First-principles data

## aluminium sulfide (Al2S3) (No. 167)
hybrid DFT (HSE06) results
theoretical E_g^dir: 3.672 eV
experiment: Al2S3 (α, P61): band gap = 4.1 eV (300 K)

## O6PbSnSrTi (No. 47), P = 2.5 GPa
DFT (PBE) results
remark: doubtful
hole effective mass (harmonic mean over directions): 0.604 m_e

## BiCa4OP (No. 107)
MACE-MPA-0 (machine-learned potential) results
E_f: -1.6 eV/atom

## CuMnO2 (No. 2), P = 3 GPa
r2SCANh results
maximum local spin moment: 3.743 μB
experiment: CuMnO2 (triclinic, magnetically ordered, P-1) at ambient pressure: ordered moment = 3.05 μB (powder, for Mn, earlier neutron diffraction)

## BaK2S2 (No. 164)
r2SCAN+D3(BJ) results
mean atomic volume: 32 Å^3/atom

## H4NF (P63mc), +0.5% biaxial strain in the (0001) plane
DFT (PBEsol) results
theoretical VBM–CBM gap: 6.5 eV

## calcium iodide (CaI2), freestanding sheet
vdW-DF-cx results
average in-plane Young's modulus of the sheet: 19.52 N/m

## GaS, sheet
CHGNet 0.3.0+D3(BJ) (machine-learned potential) results
remark: without LO-TO splitting
highest phonon wavenumber at q = 0 (without LO–TO splitting): 267 cm⁻¹

## delta-AuSn (No. 194), ε = +2% along [1-100], all other strain components zero
DFT (PBEsol) results
electronic density of states near the Fermi level (within about 0.2 eV): 0.324 states/eV per atom
Fermi-surface average of v_F: 11.24 10⁵ m/s
strain energy per atom: 2.996 meV/atom
uniaxial stress σ (positive in tension): 2.003 GPa

## corundum-type manganese sesquioxide (No. 167)
DFT (PBE) results
remark: not the ground state
electronic density of states near the Fermi level (within about 0.2 eV): 0.552 states/eV per atom
spin polarization near the Fermi level: 25.86 %
maximum local spin moment: 3.050 μB
experiment: Mn2O3 (Pbca): ordered moment = 3.5 μB (for Mn, 2 K, neutron powder diffraction)

## Li2AgAl (F-43m)
rev-vdW-DF2 results
mean atomic volume: 16 Å^3/atom
experiment: volume = 16.00 Å³/atom (diffraction)

## S5Se3Zr4, freestanding sheet, in-plane ε_xx = ε_yy = +0.8%
HSE06@PBE results
electron affinity (EA): 4.8 eV

## Ti (Im-3m), at 5 GPa
DFT (PBE) results
mean atomic volume: 17 Å^3/atom
experiment: Ti (Im-3m) at ambient pressure: volume = 17.68 Å³/atom (298 K, diffraction)

## Ge3Si7 (No. 8), +1.5% shear, axes [001] and [010]
GFN1-xTB (tight binding) results
strain energy per atom: 0.612 meV/atom
shear stress: 0.578 GPa

## Al2InN3 (No. 9)
DFT (PBEsol) results
effective mass of electrons: 0.23 m_e

## C3Ru4Si (No. 146)
DFT (PBEsol) results
mean atomic volume: 11 Å^3/atom